DFT results

K2TeSe2 (space group Cmc2_1)
functional: HSE06
theoretical direct gap Eg^dir: 1.47 eV
theoretical SOC-corrected band gap: 1.24 eV
theoretical direct band gap with SOC: 1.39 eV

CoSbO2I (space group P2_1/m)
functional: HSE06
theoretical direct gap Eg^dir: 2.74 eV
theoretical SOC-corrected band gap: 2.53 eV

rock-salt PrN (space group Fm-3m)
functional: HSE06
remark: 4f levels left out
theoretical direct gap Eg^dir: 0.63 eV
experimental value: smallest direct gap = 1.03 eV (optical absorption edge)

Ta2Mg2O7 (space group P-1)
functional: GW (G0W0 from r²SCAN)
theoretical direct gap Eg^dir: 6.57 eV
VBM quasiparticle weight Z: 0.77
quasiparticle residue at the bottom of the conduction band: 0.81
theoretical SOC-corrected band gap: 6.39 eV
theoretical direct band gap with SOC: 6.55 eV

AgSr2F6 (space group P-1)
functional: r2SCAN
theoretical direct gap Eg^dir: 1.50 eV

CaMnO2Br (space group C2/m)
functional: r²SCAN+U
theoretical direct gap Eg^dir: 1.60 eV

Rb6AmO6 (space group R-3)
functional: HSE06
theoretical direct gap Eg^dir: 2.14 eV

InNaRb2I4 (space group P2/m)
functional: HSE06
theoretical direct gap Eg^dir: 3.53 eV
theoretical SOC-corrected band gap: 3.30 eV
theoretical direct band gap with SOC: 3.44 eV

P4O3S6 (space group P2_1/m)
functional: r²SCAN+rVV10
theoretical direct gap Eg^dir: 3.33 eV

Ca2Pd(PO4)2 (space group C2/m)
functional: r2SCAN
theoretical direct gap Eg^dir: 2.01 eV

Tc3Rb2Se6 (space group C2/c)
functional: HSE06
theoretical direct gap Eg^dir: 1.53 eV
theoretical SOC-corrected band gap: 1.51 eV

Rb2CuAs (space group Cmcm)
functional: HSE06
theoretical direct gap Eg^dir: 1.80 eV
theoretical SOC-corrected band gap: 1.80 eV

C10H12CdN2O8S2 (space group P21/c)
functional: HSE06
theoretical direct gap Eg^dir: 5.35 eV
theoretical SOC-corrected band gap: 5.28 eV

PbLiKSe2 (space group C2/m)
functional: HSE06
theoretical direct gap Eg^dir: 2.15 eV
theoretical SOC-corrected band gap: 1.88 eV
theoretical direct band gap with SOC: 1.96 eV

GdMoO5 (space group P21/c)
functional: HSE06
theoretical direct gap Eg^dir: 3.89 eV

Sm2H4S (space group R-3m)
functional: r2SCAN
remark: 4f levels left out
theoretical direct gap Eg^dir: 1.73 eV